DFT results

GGA-PBE run on FeCoMnNi (P4mm) finished: density of states within about 0.2 eV of the Fermi level = 0.864 states/eV per atom, spin polarisation near the Fermi level = -65.02 %, largest spin moment on one atom = 3.254 μB
LAK run on Sr2BiNbO6 (P4/mmm, #123) finished: density of states within about 0.2 eV of the Fermi level = 0.120 states/eV per atom
GGA-PBEsol run on GdFeCoGe2 (I-4m2, #119) finished: density of states within about 0.2 eV of the Fermi level = 0.585 states/eV per atom, spin polarisation near the Fermi level = -8.49 %, largest spin moment on one atom = 6.802 μB
PBE+D3(BJ) run on SnSeTe (P3m1, #156), at the lattice parameters of PtSeTe finished: density of states within about 0.2 eV of the Fermi level = 0.373 states/eV per atom, mean Fermi velocity = 9.569 10⁵ m/s, elastic constant C11 = 178.1 GPa, elastic constant C12 = 112.5 GPa, elastic constant C13 = 149.8 GPa, elastic constant C33 = 137.6 GPa
r²SCAN run on BaAl4 (I4/mmm, #139), +3% equibiaxial strain in (001) finished: density of states within about 0.2 eV of the Fermi level = 0.302 states/eV per atom, energy relative to the unstrained cell = 12.07 meV/atom, mean in-plane stress, positive in tension = 2.491 GPa
r²SCAN run on B2 RuAl (Pm-3m), -1.2% biaxial strain in the (001) plane finished: density of states within about 0.2 eV of the Fermi level = 0.739 states/eV per atom, mean Fermi velocity = 5.894 10⁵ m/s, energy relative to the unstrained cell = 4.705 meV/atom, mean in-plane stress, positive in tension = -4.655 GPa
GGA-PBEsol run on Ga3AlN2P2 (P3m1, #156), +2% equibiaxial strain in (11-20) finished: density of states within about 0.2 eV of the Fermi level = 0.091 states/eV per atom, energy relative to the unstrained cell = 7.695 meV/atom, mean in-plane stress, positive in tension = 4.109 GPa
GGA-PBEsol run on Pb2ZrNbO6 (P4mm, #99) finished: density of states within about 0.2 eV of the Fermi level = 0.434 states/eV per atom
DFT-LDA run on Cu3CSe (Pmmm, #47) finished: density of states within about 0.2 eV of the Fermi level = 0.653 states/eV per atom
AM05 run on Zr2TiPdSi4 (Pm, #6), +1.5% uniaxial strain parallel to [001] finished: density of states within about 0.2 eV of the Fermi level = 0.412 states/eV per atom
DFT-LDA run on Cd2Bi2Te5 (P-3m1, #164), +0.75% uniaxial strain parallel to [1-100] (remark: doubtful) finished: density of states within about 0.2 eV of the Fermi level = 0.075 states/eV per atom
GGA-PBE run on Au2In (Amm2, #38), ε_biax = +3% in the (001) plane, all other strains zero finished: density of states within about 0.2 eV of the Fermi level = 0.297 states/eV per atom, mean in-plane stress, positive in tension = 5.065 GPa
GGA-PBEsol run on ordered Hf0.5Ti0.5Si (R-3m, #166) finished: density of states within about 0.2 eV of the Fermi level = 0.178 states/eV per atom, mean Fermi velocity = 3.988 10⁵ m/s
GGA-PBEsol run on LaPd5 (P6/mmm, #191) finished: density of states within about 0.2 eV of the Fermi level = 0.841 states/eV per atom
DFT-LDA run on Mn2Co4InAl (R-3m) finished: density of states within about 0.2 eV of the Fermi level = 0.682 states/eV per atom, spin polarisation near the Fermi level = 65.66 %, largest spin moment on one atom = 2.629 μB
optB88-vdW run on NbSe2, sheet, +0.5% uniaxial strain in its plane, at right angles to a shortest lattice vector finished: density of states within about 0.2 eV of the Fermi level = 0.944 states/eV per atom, energy relative to the unstrained cell = 0.234 meV/atom, uniaxial stress, positive in tension = 0.386 N/m
PBE+D2 run on MnTiSe2Br2 (Pmm2) finished: density of states within about 0.2 eV of the Fermi level = 0.411 states/eV per atom, spin polarisation near the Fermi level = 55.34 %, largest spin moment on one atom = 3.872 μB
GGA-PBE run on NbWAsP3 (Cm), -1.2% biaxial strain in the (001) plane finished: density of states within about 0.2 eV of the Fermi level = 0.368 states/eV per atom
DFT-LDA run on damiaoite (PtIn2), at 1 GPa finished: density of states within about 0.2 eV of the Fermi level = 0.379 states/eV per atom, mean Fermi velocity = 11.36 10⁵ m/s
GGA-PBEsol run on MnTe (manganese(II) telluride) (Fm-3m, #225) (remark: not the ground state) finished: density of states within about 0.2 eV of the Fermi level = 0.743 states/eV per atom, mean Fermi velocity = 5.184 10⁵ m/s, spin polarisation near the Fermi level = -37.48 %, largest spin moment on one atom = 3.893 μB; vs experimental value: MnTe (NiAs type, P63/mmc): ordered moment 5 μB (for Mn)
GGA-PBE run on L10 FePd (P4/mmm), at 5 GPa finished: density of states within about 0.2 eV of the Fermi level = 0.661 states/eV per atom, mean Fermi velocity = 4.623 10⁵ m/s, spin polarisation near the Fermi level = -58.20 %, largest spin moment on one atom = 2.993 μB; vs experimental value: FePd (P4/mmm) at ambient pressure: ordered moment 3.01 μB (for Fe, extrapolated from room temperature to 0 K, by neutron diffraction)
GGA-PBE run on CaPd2Ge2 (I4/mmm, #139), +1.5% equibiaxial strain in (001) finished: density of states within about 0.2 eV of the Fermi level = 0.536 states/eV per atom, energy relative to the unstrained cell = 1.618 meV/atom, mean in-plane stress, positive in tension = 1.076 GPa
GGA-PBEsol run on Ag2MnSnS4 (I-42m, #121), +1% equibiaxial strain in (001) (remark: doubtful) finished: density of states within about 0.2 eV of the Fermi level = 0.091 states/eV per atom, spin polarisation near the Fermi level = 21.16 %
RPBE run on In2Cu (P-3m1, #164) finished: density of states within about 0.2 eV of the Fermi level = 0.352 states/eV per atom, mean Fermi velocity = 10.99 10⁵ m/s
GGA-PBEsol run on In5Sn (C2/m, #12), +1.5% equibiaxial strain in (010) finished: density of states within about 0.2 eV of the Fermi level = 0.485 states/eV per atom, energy relative to the unstrained cell = 1.615 meV/atom, mean in-plane stress, positive in tension = 0.451 GPa
PW91 run on MgAgCu (Imma, #74), -2% uniaxial strain parallel to [010] finished: density of states within about 0.2 eV of the Fermi level = 0.387 states/eV per atom
r²SCAN run on SrAl2PbO6 (P4/mmm, #123), at 6 GPa finished: density of states within about 0.2 eV of the Fermi level = 0.433 states/eV per atom
PW91 run on FeCoPtNi (Pmmm) finished: density of states within about 0.2 eV of the Fermi level = 0.737 states/eV per atom, mean Fermi velocity = 3.601 10⁵ m/s, spin polarisation near the Fermi level = -55.89 %, largest spin moment on one atom = 2.933 μB
DFT-LDA run on SrCaRu2O6 (I-42m, #121) finished: density of states within about 0.2 eV of the Fermi level = 0.843 states/eV per atom
r2SCAN+rVV10 run on ScPdSn (F-43m, #216) finished: density of states within about 0.2 eV of the Fermi level = 0.858 states/eV per atom, mean Fermi velocity = 3.724 10⁵ m/s
GGA-PBEsol run on CaCu5-type lanthanum pentanickel (remark: doubtful: the average over energy may be far from the value at the Fermi level itself, and can even change the other way) finished: density of states within about 0.2 eV of the Fermi level = 1.065 states/eV per atom
GGA-PBEsol run on ZrNiGe2 (Pmc21, #26) finished: density of states within about 0.2 eV of the Fermi level = 0.567 states/eV per atom